{"compound": "Cd2 Co1 N1 Pt1", "space_group": "#123", "method": "DFT-HSE06", "lowest optical-branch frequency at the BZ center (negative for an imaginary mode) [cm-1]": -44.01}
{"compound": "Mn2 Pd1 Ti3", "space_group": "#123", "method": "MACE-MPA-0 (machine-learned potential)", "lowest optical-branch frequency at the BZ center (negative for an imaginary mode) [cm-1]": 85.79}
{"compound": "Fe3 Mn4 Ni1", "space_group": "#139", "method": "MEAM (force field)", "lowest optical-branch frequency at the BZ center (negative for an imaginary mode) [cm-1]": 126.5}
{"compound": "Ag1 Sc1 Si1", "space_group": "#189", "method": "MACE-MPA-0 (machine-learned potential)", "lowest optical-branch frequency at the BZ center (negative for an imaginary mode) [cm-1]": 89.11}
{"compound": "B2 Ir3 U1", "space_group": "#191", "system": "uniaxially strained by +1.5% along [0001]", "method": "DFT-PBEsol", "lowest optical-branch frequency at the BZ center (negative for an imaginary mode) [cm-1]": 71.21}
{"compound": "Co3 Mn5 V3 Zn1", "space_group": "#156", "method": "SevenNet-l3i5 (machine-learned potential)", "lowest optical-branch frequency at the BZ center (negative for an imaginary mode) [cm-1]": 21.59}
{"compound": "Al1 Ni2 Pd1", "space_group": "#123", "method": "PET-OMat-S (machine-learned potential)", "lowest optical-branch frequency at the BZ center (negative for an imaginary mode) [cm-1]": 145.3}
{"compound": "Cl1 Mg2 N1", "space_group": "#166", "method": "PET-OMat-S (machine-learned potential)", "lowest optical-branch frequency at the BZ center (negative for an imaginary mode) [cm-1]": 79.56}
{"compound": "Mg2 O6 Sc1 Ta1", "space_group": "#146", "method": "DFT-PBEsol", "lowest optical-branch frequency at the BZ center (negative for an imaginary mode) [cm-1]": 192.0, "one-third of the trace of the high-frequency dielectric tensor": 4.356, "long-wavelength refractive index n∞ averaged over polarisation directions": 2.087, "signed birefringence (nε − nω)": -0.028}
{"compound": "Cu1 Ti2 V3", "space_group": "#166", "method": "DFT-HSE06", "lowest optical-branch frequency at the BZ center (negative for an imaginary mode) [cm-1]": 115.2}
{"compound": "Co2 Hf2 In1 Ir2 Pb1", "space_group": "#115", "method": "PET-OMat-S (machine-learned potential)", "lowest optical-branch frequency at the BZ center (negative for an imaginary mode) [cm-1]": 80.56}
{"compound": "AlGaN2", "space_group": "P3m1", "system": "-1.2% uniaxial strain along [0001]", "method": "DFT-PBEsol", "lowest optical-branch frequency at the BZ center (negative for an imaginary mode) [cm-1]": 182.6, "one-third of the trace of the high-frequency dielectric tensor": 5.100, "long-wavelength refractive index n∞ averaged over polarisation directions": 2.258, "signed birefringence (nε − nω)": 0.029, "expt.": "Al0.5Ga0.5N (alloy, P63mc): electronic permittivity = 4.4 (film, in the basal plane, infrared ellipsometry)"}
{"compound": "Cr1 Mo1 O6", "space_group": "#123", "method": "SevenNet-l3i5 (machine-learned potential)", "lowest optical-branch frequency at the BZ center (negative for an imaginary mode) [cm-1]": -435.4}
{"compound": "Rb2InH5", "space_group": "P4/mmm", "method": "DFT (LDA)", "lowest optical-branch frequency at the BZ center (negative for an imaginary mode) [cm-1]": 52.28}
{"compound": "Pb3FeNb2O9", "space_group": "P-3m1", "method": "DFT-PBEsol", "lowest optical-branch frequency at the BZ center (negative for an imaginary mode) [cm-1]": -78.53}
{"compound": "In4 La1 Rh1 Si2", "space_group": "#123", "method": "DFT-PBEsol", "lowest optical-branch frequency at the BZ center (negative for an imaginary mode) [cm-1]": 50.21}
{"compound": "Mo15Co", "space_group": "Pm-3m", "method": "EAM (force field)", "lowest optical-branch frequency at the BZ center (negative for an imaginary mode) [cm-1]": 145.4}
{"compound": "Al5 As1 Se4", "space_group": "#71", "method": "MACE-MPA-0 (machine-learned potential)", "lowest optical-branch frequency at the BZ center (negative for an imaginary mode) [cm-1]": 66.92}
{"compound": "Cl1 Cs2 F5 Na1 Sb1", "space_group": "#107", "method": "PET-OMat-S+D3(BJ) (machine-learned potential)", "lowest optical-branch frequency at the BZ center (negative for an imaginary mode) [cm-1]": 20.22}
{"compound": "Nb1 Sb2 Si2 Zr1", "space_group": "#99", "method": "PET-OMAD-S (machine-learned potential)", "lowest optical-branch frequency at the BZ center (negative for an imaginary mode) [cm-1]": 103.2}
{"compound": "Cs2SeI6", "space_group": "Fm-3m", "method": "optB88-vdW", "lowest optical-branch frequency at the BZ center (negative for an imaginary mode) [cm-1]": 18.71}
{"compound": "CO2-III", "space_group": "Cmce", "system": "at 4 GPa", "method": "HSE06+D3", "lowest optical-branch frequency at the BZ center (negative for an imaginary mode) [cm-1]": 88.90}
{"compound": "Be4 Fe1 Sn1", "space_group": "#216", "method": "DFT-PBEsol", "lowest optical-branch frequency at the BZ center (negative for an imaginary mode) [cm-1]": 198.8}
{"compound": "Au6 Sn5", "space_group": "#12", "method": "MACE-MPA-0 (machine-learned potential)", "lowest optical-branch frequency at the BZ center (negative for an imaginary mode) [cm-1]": -33.81}
{"compound": "I12 Os1 S2", "space_group": "#12", "method": "rVV10", "lowest optical-branch frequency at the BZ center (negative for an imaginary mode) [cm-1]": 16.73}
{"compound": "Cd1 Mg1 Y6 Zn4", "space_group": "#123", "method": "MACE-MPA-0 (machine-learned potential)", "lowest optical-branch frequency at the BZ center (negative for an imaginary mode) [cm-1]": 39.40}
{"compound": "C8H10ClN3O", "space_group": "#2", "system": "at 1.5 GPa", "method": "rVV10", "lowest optical-branch frequency at the BZ center (negative for an imaginary mode) [cm-1]": 53.02}
{"compound": "B2 Ca1 S4", "space_group": "#66", "method": "MACE-MPA-0 (machine-learned potential)", "lowest optical-branch frequency at the BZ center (negative for an imaginary mode) [cm-1]": 70.50}
{"compound": "Ga1 H6 Y1", "space_group": "#225", "method": "DFT-PBEsol", "lowest optical-branch frequency at the BZ center (negative for an imaginary mode) [cm-1]": -255.2}
{"compound": "Pb3 Se4 Zn1", "space_group": "#166", "method": "GFN1-xTB (tight binding)", "lowest optical-branch frequency at the BZ center (negative for an imaginary mode) [cm-1]": -32.88}
{"compound": "CTe2", "space_group": "Pbcn", "system": "at 1 GPa", "method": "rVV10", "lowest optical-branch frequency at the BZ center (negative for an imaginary mode) [cm-1]": 13.44}
{"compound": "Mn3FePt4", "space_group": "P4/mmm", "method": "DFT-PBEsol", "remark": "not the ground state", "lowest optical-branch frequency at the BZ center (negative for an imaginary mode) [cm-1]": 54.62}